Simulation summary

At the SevenNet-l3i5 (machine-learned potential) level, Ru4Ir5 (I4/mmm) (remark: without LO-TO splitting) shows a highest optical phonon frequency at Γ of 235 cm⁻¹.
According to PET-OMAD-S (machine-learned potential), In4Al3As4Sb3 (R3m) (remark: without LO-TO splitting) has a highest optical phonon frequency at Γ of 345 cm⁻¹.
At the SevenNet-l3i5 (machine-learned potential) level, HfFeCd4 (F-43m) (remark: not the ground state; without LO-TO splitting) shows a highest optical phonon frequency at Γ of 257 cm⁻¹.
At the GGA-PBEsol level, anatase TiO2 (I41/amd) (-2% biaxial strain in the (001) plane) (remark: without LO-TO splitting) shows a highest optical phonon frequency at Γ of 668 cm⁻¹. Measurements on unstrained TiO2 (anatase, I41/amd) find a highest zone-centre phonon of 639 cm⁻¹ (powder, Raman).
At the MACE-MPA-0 (machine-learned potential) level, Sn2Cd2S3Te (P4mm) (remark: without LO-TO splitting) shows a highest optical phonon frequency at Γ of 274 cm⁻¹.
According to PET-OMat-S (machine-learned potential), HgMg3Se3Te (P3m1) (remark: without LO-TO splitting) has a highest optical phonon frequency at Γ of 277 cm⁻¹.
According to rVV10, MoPtSe2Te2 (P-3m1) (remark: without LO-TO splitting) has a highest optical phonon frequency at Γ of 228 cm⁻¹.
At the SevenNet-0 (machine-learned potential) level, V4Ir4Zn3Cu (I4mm) (remark: without LO-TO splitting) shows a highest optical phonon frequency at Γ of 266 cm⁻¹.
At the GGA-PBEsol level, CrRh2 (Pnma) (remark: without LO-TO splitting) shows a highest optical phonon frequency at Γ of 282 cm⁻¹.
At the PET-OMat-S (machine-learned potential) level, Rh5Ni2 (I4/mmm) (remark: without LO-TO splitting) shows a highest optical phonon frequency at Γ of 247 cm⁻¹.
At the PET-MAD-S 1.6 (machine-learned potential) level, RhPS (Pmn21) (remark: without LO-TO splitting) shows a highest optical phonon frequency at Γ of 440 cm⁻¹.
At the PET-OMat-S (machine-learned potential) level, TiWCo6 (Fm-3m) (remark: without LO-TO splitting) shows a highest optical phonon frequency at Γ of 291 cm⁻¹.
According to PET-MAD-S 1.6 (machine-learned potential), AgGa6Sn (P4/mmm) (remark: without LO-TO splitting) has a highest optical phonon frequency at Γ of 143 cm⁻¹.
According to PET-OMat-S (machine-learned potential), TaSi5Ge6 (C222) (remark: without LO-TO splitting) has a highest optical phonon frequency at Γ of 376 cm⁻¹.
At the MACE-MPA-0 (machine-learned potential) level, V3PdN (Pm-3m) (remark: without LO-TO splitting) shows a highest optical phonon frequency at Γ of 517 cm⁻¹.
According to SevenNet-0 (machine-learned potential), GaAl4B3Sb8 (Cm) (remark: without LO-TO splitting) has a highest optical phonon frequency at Γ of 496 cm⁻¹.